crystal  space group  system  experiment  method  formation energy [eV atom⁻¹]
Cd4OS3  Pmn21  -  -  HSE06+D3  -0.80
monoclinic scandium tin oxide Sc2SnO5  C2/c, No. 15  -  -  hybrid DFT (HSE06)  -2.94
cubic intermetallic Li2Ca  Fd-3m, No. 227  -  Li2Ca (P63/mmc): formation enthalpy -8.1 kJ/mol (by solution calorimetry)  DFT (r2SCAN)  -0.02
β-zirconium nitride bromide  -  -  -  r2SCAN+rVV10  -1.94
α-gallium fluoride  -  -  formation enthalpy -1164 kJ/mol, or -3.016 eV/atom  r2SCAN+U  -2.92
tetragonal barium yttrium platinum oxide BaY2PtO5  P4/mbm, No. 127  -  -  DFT (r2SCAN)  -2.96
monoclinic Y6Sb5Se  C2/m, No. 12  -  -  DFT (r2SCAN)  -1.52
trigonal yttrium copper telluride YCuTe2  P3m1, No. 156  -  -  DFT (r2SCAN)  -1.06
orthorhombic In3CuSb2Te2  Fmm2, No. 42  -  -  HSE06+D3  -0.19
Pr2Co14Al3  R-3m  -  -  DFT (r2SCAN)  -0.06
rhombohedral Ta4Sr3O12F2  R-3m, No. 166  -  -  DFT (r2SCAN)  -3.41
Mg7CuZn16As16  C2/m  -  -  B3LYP  -0.36
CuBe2AlTe4  I-42m  -  -  r2SCAN+rVV10  -0.41
BaLaAlO4  P212121  -  -  DFT (r2SCAN)  -3.41
monoclinic V2Se3S  Pm, No. 6  -  -  r2SCAN+rVV10  -0.90
tetragonal Hg2GeSiP4  I-4, No. 82  -  -  DFT (r2SCAN)  -0.06
PbBi16O19(SO3)7  P1  -  -  hybrid DFT (HSE06)  -1.13
tetragonal mercury beryllium selenide Hg3BeSe4  I-42m, No. 121  -  -  r2SCAN+rVV10  -0.39
ThPb  I41/amd  -  -  DFT (r2SCAN)  -0.35
cubic copper vanadium telluride  P-43m, No. 215  -  -  hybrid DFT (HSE06)  -0.35
Tb2Ir2Be  C2/c  -  -  DFT (r2SCAN)  -0.82
monoclinic gadolinium aluminum germanide Gd2AlGe6  C2/m, No. 12  -  -  DFT (r2SCAN)  -0.44
orthorhombic tantalum beryllium boride Ta4BeB3  Amm2, No. 38  -  -  DFT (r2SCAN)  -0.78
TlAg7Zn16Ga8S32  I-42m  -  -  r2SCANh  -0.82
tetragonal Zn2OS  I-42d, No. 122  -  -  DFT (r2SCAN)  -1.24
monoclinic VNb7Si8O32  Cm, No. 8  -  -  DFT (r2SCAN)  -2.81
K2NiF4-type barium orthoplumbate  -  -  -  r2SCAN+rVV10  -2.28
trigonal Pd28B12O  P3m1, No. 156  ISPIN = 1  -  DFT (r2SCAN)  -0.19
monoclinic sodium indium tungstate  P2/c, No. 13  -  -  r2SCAN+rVV10  -2.31
tetragonal mercury zinc telluride Hg3ZnTe4  I-42m, No. 121  -  -  HSEsol  -0.34
1T-tantalum ditelluride  P-3m1, No. 164  -  -  r2SCAN+D4  -0.40
cubic intermetallic CuBe4Al  F-43m, No. 216  -  -  DFT (r2SCAN)  -0.09